Formula; Space group; Case; measured; Theory; Remark; Result
CuLaPdZn; R3m, No. 160; -3.6% biaxial (11-20) strain at constant perpendicular cell length; -; optB88-vdW; -; "DOS within ~0.2 eV of EF 0.535 states/eV per atom; ⟨vF⟩ 5.251 10⁵ m/s; energy difference ΔE with respect to the unstrained lattice 30.48 meV/atom; ⟨σ∥⟩ (tension positive) -7.297 GPa"
Ca2Co3Au; R-3m; -; -; LDA; -; "DOS within ~0.2 eV of EF 0.887 states/eV per atom; degree of spin polarisation around EF -59.18 %; maximum site-projected spin moment 1.342 μ_B"
Ag2CuIn; Pmmm, No. 47; -; -; BEEF-vdW; -; "DOS within ~0.2 eV of EF 0.295 states/eV per atom; ⟨vF⟩ 11.47 10⁵ m/s"
Co3NPt; Pm-3m, No. 221; (001) in-plane biaxial strain of -2%; -; vdW-DF-cx; -; "DOS within ~0.2 eV of EF 1.115 states/eV per atom; degree of spin polarisation around EF -58.60 %; maximum site-projected spin moment 1.517 μ_B"
YPdP; P63/mmc; +3% biaxial strain in the (0001) plane; -; HSE06; doubtful: the k-mesh, or the interpolation on it, may be too coarse; DOS within ~0.2 eV of EF 0.278 states/eV per atom
LaAg2Si2; I4/mmm; -; -; HISS; -; DOS within ~0.2 eV of EF 0.191 states/eV per atom
InTlS2; I4/mcm; -; -; SCAN+rVV10; -; DOS within ~0.2 eV of EF 0.167 states/eV per atom
CaCu2P2; I4/mmm, No. 139; -; -; PBEsol+SOC; -; DOS within ~0.2 eV of EF 0.328 states/eV per atom
In6Ir; P4/mmm, No. 123; (110) in-plane biaxial strain of -1.5%; -; OFR2; -; DOS within ~0.2 eV of EF 0.465 states/eV per atom
TiMo2RuN4; P-3m1; -; -; LDA; -; DOS within ~0.2 eV of EF 0.661 states/eV per atom
Ag2CaIn; Fm-3m, No. 225; -; -; HSE06; -; "DOS within ~0.2 eV of EF 0.373 states/eV per atom; ⟨vF⟩ 9.465 10⁵ m/s"
Au3B2; R-3c, No. 167; -; -; PBEsol; -; DOS within ~0.2 eV of EF 0.260 states/eV per atom
Co2Ge2Zr; I4/mmm, No. 139; (110) in-plane biaxial strain of -1.6%; -; HSE06; -; "DOS within ~0.2 eV of EF 0.321 states/eV per atom; energy difference ΔE with respect to the unstrained lattice 9.113 meV/atom; ⟨σ∥⟩ (tension positive) -6.603 GPa"
GePV; P4/nmm, No. 129; -; -; HSE06; -; "DOS within ~0.2 eV of EF 0.152 states/eV per atom; polycrystalline shear modulus in the Voigt-Reuss-Hill approximation 127.8 GPa; VRH Young's modulus 306.1 GPa; single-crystal elastic constant C11 339.1 GPa; single-crystal elastic constant C12 91.92 GPa; single-crystal elastic constant C13 56.63 GPa"
rock-salt tantalum(IV) carbide; Fm-3m, No. 225; -; plasma energy = 7.9 eV (fit to optical phase data); LDA; -; "DOS within ~0.2 eV of EF 0.308 states/eV per atom; ⟨vF⟩ 9.595 10⁵ m/s; Drude plasma energy ħω_p averaged over directions 8.334 eV; orientation-averaged ρλ product 6.887 10⁻¹⁶ Ω m²"
AsNbSi3Ta; Cm, No. 8; -; -; HSE06; -; DOS within ~0.2 eV of EF 0.403 states/eV per atom
SbScSe; P4/nmm, No. 129; +1.5% uniaxial deformation along [001]; -; HISS+SOC; -; "DOS within ~0.2 eV of EF 0.334 states/eV per atom; energy difference ΔE with respect to the unstrained lattice 1.765 meV/atom; tension-positive uniaxial stress 1.518 GPa"
RuTeF; P3m1; -; -; r2SCAN-L; -; "DOS within ~0.2 eV of EF 0.703 states/eV per atom; ⟨vF⟩ 1.752 10⁵ m/s; degree of spin polarisation around EF -99.96 %; maximum site-projected spin moment 0.991 μ_B"
CHfInV; P-3m1, No. 164; -; -; LDA; -; DOS within ~0.2 eV of EF 0.573 states/eV per atom
InY2Zn; P4/mmm, No. 123; -1.2% uniaxial deformation along [001]; -; HISS; -; "DOS within ~0.2 eV of EF 0.481 states/eV per atom; ⟨vF⟩ 5.080 10⁵ m/s; energy difference ΔE with respect to the unstrained lattice 0.832 meV/atom; tension-positive uniaxial stress -0.906 GPa"
Heusler Co2MnSi; Fm-3m, No. 225; (001) in-plane biaxial strain of -1%; unstrained Co2MnSi (Heusler, Fm-3m): ordered moment = 3.57 μB (for Mn); HSE06; -; "DOS within ~0.2 eV of EF 0.215 states/eV per atom; degree of spin polarisation around EF 61.02 %; maximum site-projected spin moment 3.454 μ_B; energy difference ΔE with respect to the unstrained lattice 2.504 meV/atom; ⟨σ∥⟩ (tension positive) -3.497 GPa"
ordered Zr0.5Ti0.5Si2; Amm2, No. 38; -; -; WC; -; DOS within ~0.2 eV of EF 0.238 states/eV per atom
CSi3Sn4; P3m1, No. 156; (0001) in-plane biaxial strain of +2.25%; -; LDA; -; "DOS within ~0.2 eV of EF 0.141 states/eV per atom; energy difference ΔE with respect to the unstrained lattice 11.62 meV/atom; ⟨σ∥⟩ (tension positive) 3.467 GPa"
ErGeS; P4/nmm, No. 129; -; -; r²SCAN; -; "DOS within ~0.2 eV of EF 0.441 states/eV per atom; degree of spin polarisation around EF -46.22 %; maximum site-projected spin moment 2.875 μ_B"
GaRh2Ti; I4/mmm, No. 139; -; -; PBEsol+SOC; -; "DOS within ~0.2 eV of EF 0.317 states/eV per atom; ⟨vF⟩ 5.540 10⁵ m/s"
Al3Fe4Ge; P4/mmm, No. 123; -; -; PBEsol+SOC; -; "DOS within ~0.2 eV of EF 0.983 states/eV per atom; maximum site-projected spin moment 0.664 μ_B; max. abs. orbital moment on a single atom 0.038 μ_B"
Bi2N; R-3m; -; -; rVV10; -; "DOS within ~0.2 eV of EF 0.530 states/eV per atom; polycrystalline shear modulus in the Voigt-Reuss-Hill approximation 17.17 GPa; VRH Young's modulus 47.02 GPa; single-crystal elastic constant C11 99.59 GPa; single-crystal elastic constant C12 47.51 GPa; single-crystal elastic constant C13 42.85 GPa"
As2MoTa; Imm2, No. 44; (100) in-plane biaxial strain of -1%; -; HSE06; -; "DOS within ~0.2 eV of EF 0.262 states/eV per atom; ⟨vF⟩ 6.002 10⁵ m/s"
Ti; Ibam; -; -; PBEsol; -; DOS within ~0.2 eV of EF 1.151 states/eV per atom
CrMo3Ru2; R-3m, No. 166; -; -; HISS; doubtful; DOS within ~0.2 eV of EF 0.498 states/eV per atom
molybdenum(VI) sulfide (MoS3); Imma, No. 74; (001) in-plane biaxial strain of -2%; -; HSE06; -; "DOS within ~0.2 eV of EF 0.589 states/eV per atom; energy difference ΔE with respect to the unstrained lattice 8.746 meV/atom; ⟨σ∥⟩ (tension positive) -3.425 GPa"
WC-type molybdenum monocarbide; -; (0001) in-plane biaxial strain of +2%; -; WC+SOC; -; "DOS within ~0.2 eV of EF 0.230 states/eV per atom; ⟨vF⟩ 5.457 10⁵ m/s"